* tetragonal ordered YCu₂Ga₁.₅Al₀.₅ in P-4m2: r²SCAN absorption of a small sphere in water (400 to 700 nm) 25 μm²/μm³, absorption of a small sphere in water (700 to 1350 nm) 4.4 μm²/μm³
* rhombohedral Co₆Ni₈Pt in R-3: r²SCAN mean Bader charge (Co) 0.17 e, mean Bader charge (Ni) -0.03 e, mean Bader charge (Pt) -0.80 e
* V12ZnGe3 in Pmmm: r²SCAN mean Bader charge (V) 0.44 e, mean Bader charge (Zn) -1.10 e, mean Bader charge (Ge) -1.41 e
* monoclinic As₃BiLa₆Sb₂ in C2/m, Sb-121 Mossbauer data: r2SCAN+rVV10 isomer shift against InSb (Sb) 1.03 mm/s, quadrupole coupling (Sb) -0.09 mm/s, field gradient Vzz (Sb) 0.194 ×10²¹ V/m², field gradient's asymmetry (Sb) 0.36
* tetragonal Cu₂Zr in I4/mmm: r²SCAN unscreened plasma energy of free electrons 2.68 eV, least unscreened plasma energy over polarisations 1.78 eV, lowest plasmon 13.34 eV, plasmonic quality −ε1/ε2 at 633 nm 0.07, sunlight absorbed by an opaque piece 45 %, daylight through a 10 nm film 22 %
* AuInCrTe3 in Cmcm: r2SCAN+rVV10 calculated band gap 0.00 eV
* tetragonal B₄Ho in P4/mbm: r²SCAN bulk modulus 188 GPa [measured: bulk modulus 177.7 GPa (powder, 295 K, diamond-cell XRD to 10 GPa)]
* rhombohedral ordered Zr₀.₇₅Ti₀.₂₅Sb in R3: r²SCAN shear modulus 59.0 GPa, Young's modulus 150 GPa, Poisson ratio 0.27, density 7.59 g/cm³, hydrostatic bulk modulus 109 GPa, universal anisotropy index 0.23
* C4H12N2O10Se2V2 in P21/c: r2SCAN+rVV10 mean Bader basin volume (N) 10.1 Å³, mean Bader basin volume (H) 4.6 Å³, mean Bader basin volume (V) 6.6 Å³, mean Bader basin volume (C) 7.8 Å³, mean Bader basin volume (O) 14.5 Å³, mean Bader basin volume (Se) 13.6 Å³
* MgZr2Cu2 in P42/mnm: r²SCAN magnetisation 0.13 T, spin polarisation at Fermi level 35 %
* tetragonal MnRu₅V₄ in P4/mmm: r²SCAN mean Bader basin volume (V) 9.2 Å³, mean Bader basin volume (Mn) 10.8 Å³, mean Bader basin volume (Ru) 17.5 Å³
* orthorhombic C₈H₃F₂NO in P2₁2₁2₁: r2SCAN+rVV10 mean Bader basin volume (C) 9.1 Å³, mean Bader basin volume (H) 5.3 Å³, mean Bader basin volume (O) 17.7 Å³, mean Bader basin volume (N) 22.3 Å³, mean Bader basin volume (F) 14.9 Å³
* rhombohedral Co₂Fe₃ in R-3m: r²SCAN net moment 2.43 μB per atom
* monoclinic InNb₃Ta in C2/m: r²SCAN width of hyperbolic range 0.00 eV, mean interband ε2 from 800 to 2500 nm 53
* hexagonal AgAuSe₄Y₂ in P-6m2: r2SCAN+rVV10 electron mass (in the ab plane) 0.91 m_e, electron mass (along c) 0.26 m_e
* dugganite-type O₁₄Pb₃TeV₂Zn₃: r²SCAN bulk over shear modulus 2.73, longitudinal sound speed 3.90 km/s, transverse sound speed 1.94 km/s, mean sound speed 2.17 km/s, Debye temperature 265 K, minimum lattice thermal conductivity 0.73 W/(m K)
* orthorhombic Mg₉Rh₂Y₃ in Immm: r²SCAN electrons outside the atoms per formula unit 0.82
* tetragonal ordered Hf₀.₅ZrTi₀.₅Cu in P4mm: r²SCAN (remark: metallic, and in good metals electrons carry most of the heat) bulk over shear modulus 2.37, longitudinal sound speed 4.79 km/s, transverse sound speed 2.49 km/s, mean sound speed 2.79 km/s, Debye temperature 316 K, minimum lattice thermal conductivity 0.79 W/(m K)
* RbScAs2O7 in P21/c: r²SCAN volume 16.1 Å³ per atom [measured: volume 15.93 Å³/atom (293 K, diffraction)]
* monoclinic Ba₂Cu₂PuS₅ in C2/m: r²SCAN hole mass (along b) 0.75 m_e, hole mass (along a) 1.9 m_e, hole mass (normal to the ab plane) 4.6 m_e
* SrHfVO5 in C2/c: r2SCAN+U mean electron mass 2.20 electron masses
* monoclinic AgCaMg₁₁ in C2/m: r²SCAN permittivity at 633 nm (ε1) -24, permittivity at 633 nm (ε2) 15
* orthorhombic AuBa₂Se₅Te in Cmc2₁: r2SCAN+rVV10 density 6.38 g/cm³
* hexagonal AsLaPd in P6₃/mmc: r²SCAN absorption of a small sphere in water (400 to 700 nm) 13 μm²/μm³, absorption of a small sphere in water (700 to 1350 nm) 1.6 μm²/μm³